{"formula": "Ca2TiPd3As4", "sg": "P-4m2", "xc": "DFT-r2SCAN", "site moments (Ti) [μB]": 0.21}
{"formula": "Mn2Co2NiPtAl2", "sg": "P-4m2", "xc": "DFT-r2SCAN", "site moments (Mn) [μB]": 3.45, "site moments (Ni) [μB]": 0.66, "site moments (Pt) [μB]": 0.22, "site moments (Al) [μB]": -0.08}
{"formula": "La6RuSn2", "sg": "P-62m", "xc": "DFT-r2SCAN", "site moments (Ru) [μB]": 0.05, "site moments (Sn) [μB]": -0.03}
{"formula": "C6H6CoN8O4", "sg": "C2/c", "xc": "r2SCAN+rVV10", "site moments (Co) [μB]": 2.58}
{"formula": "Y6CoRh5", "sg": "Cmmm", "xc": "DFT-r2SCAN", "site moments (Co) [μB]": 1.50}
{"formula": "YFe6Ga6", "sg": "Immm", "xc": "DFT-r2SCAN", "site moments (Y) [μB]": -0.16}
{"formula": "CsNiRhF6", "sg": "P312", "xc": "r2SCAN+U", "site moments (Ni) [μB]": 1.75}
{"formula": "Ba10MnRu4O20", "sg": "I4/mmm", "xc": "r2SCAN+U", "site moments (Mn) [μB]": 3.12}
{"formula": "MnCoNiAl", "sg": "F-43m", "xc": "DFT-r2SCAN", "site moments (Mn) [μB]": 3.34, "site moments (Co) [μB]": 1.33, "site moments (Ni) [μB]": 0.63, "site moments (Al) [μB]": -0.09, "lab value": "MnCoNiAl (alloy, Pm-3m): ordered moment 3.13 μB (for Mn, 6 K, neutron powder diffraction), ordered moment 1.08 μB (for Co, 6 K, neutron powder diffraction)"}
{"formula": "Rb2Tl2RhO6", "sg": "C2/m", "xc": "DFT-r2SCAN", "site moments (Rh) [μB]": 0.54}
{"formula": "CoNi2AuN", "sg": "P4/mmm", "xc": "DFT-r2SCAN", "site moments (Co) [μB]": 1.75, "site moments (Ni) [μB]": 0.21, "site moments (N) [μB]": 0.10}
{"formula": "Ti2CoB2", "sg": "Cmmm", "xc": "DFT-r2SCAN", "site moments (Ti) [μB]": -0.04, "site moments (Co) [μB]": 1.36}
{"formula": "Rb3K2US6", "sg": "C2/m", "xc": "r2SCAN+rVV10", "site moments (U) [μB]": -0.19}
{"formula": "CrNiPt2", "sg": "P4/mmm", "xc": "DFT-r2SCAN", "site moments (Cr) [μB]": 2.97, "site moments (Ni) [μB]": 0.74, "site moments (Pt) [μB]": 0.08}
{"formula": "CsMgVBr6", "sg": "C2", "xc": "r2SCAN+U+rVV10", "site moments (V) [μB]": 1.85}
{"formula": "Ag7VF12", "sg": "R-3", "xc": "DFT-r2SCAN", "site moments (V) [μB]": 0.29}
{"formula": "Sr4ZnTi3O12", "sg": "Im-3m", "xc": "DFT-r2SCAN", "site moments (Zn) [μB]": 0.17, "site moments (Ti) [μB]": -0.03}
{"formula": "Ba2PuNbO6", "sg": "C2/m", "xc": "DFT-r2SCAN", "site moments (Pu) [μB]": 4.25, "site moments (Nb) [μB]": 0.07}
{"formula": "Ti3Sn", "sg": "Pm-3m", "xc": "DFT-r2SCAN", "site moments (Ti) [μB]": 1.07, "site moments (Sn) [μB]": -0.06}
{"formula": "TiMnFe4", "sg": "F-43m", "xc": "DFT-r2SCAN", "site moments (Ti) [μB]": -1.21, "site moments (Mn) [μB]": 3.64, "site moments (Fe) [μB]": 2.46}
{"formula": "ordered Rb0.5K0.5EuAs", "sg": "P4mm", "xc": "r2SCAN+rVV10", "site moments (Eu) [μB]": 6.85}
{"formula": "CoMnPa2O8", "sg": "I-4", "xc": "r2SCAN+U", "site moments (Co) [μB]": 2.91, "site moments (Mn) [μB]": -3.26}
{"formula": "CsEu(BH4)3", "sg": "P21212", "xc": "DFT-r2SCAN", "site moments (Eu) [μB]": 6.75}
{"formula": "RbFeU2S4", "sg": "Cmcm", "xc": "DFT-r2SCAN", "site moments (Fe) [μB]": -2.70, "site moments (U) [μB]": 2.46}
{"formula": "AgCr2S4", "sg": "P2/m", "xc": "DFT-r2SCAN", "site moments (Ag) [μB]": -0.07}
{"formula": "YCo3Ni2", "sg": "P6/mmm", "xc": "DFT-r2SCAN", "site moments (Y) [μB]": -0.19, "site moments (Co) [μB]": 1.87, "site moments (Ni) [μB]": 0.59}
{"formula": "ScZrFeNi", "sg": "P4mm", "xc": "DFT-r2SCAN", "site moments (Sc) [μB]": -0.22, "site moments (Zr) [μB]": -0.25, "site moments (Fe) [μB]": 1.53, "site moments (Ni) [μB]": 0.14}
{"formula": "FeCoSn4", "sg": "I422", "xc": "DFT-r2SCAN", "site moments (Sn) [μB]": 0.00}
{"formula": "Ag2Mn2AlS6", "sg": "C2/m", "xc": "DFT-r2SCAN", "site moments (Ag) [μB]": -0.05, "site moments (Mn) [μB]": 3.53}
{"formula": "LaIrSbO6", "sg": "P312", "xc": "DFT-r2SCAN", "site moments (Ir) [μB]": 0.47}
{"formula": "Fe3AuN", "sg": "Pm-3m", "xc": "DFT-r2SCAN", "site moments (Fe) [μB]": 2.58, "site moments (Au) [μB]": 0.08, "site moments (N) [μB]": 0.03}
{"formula": "ScTiAl2", "sg": "P4/mmm", "xc": "DFT-r2SCAN", "site moments (Sc) [μB]": 0.26, "site moments (Ti) [μB]": -0.29}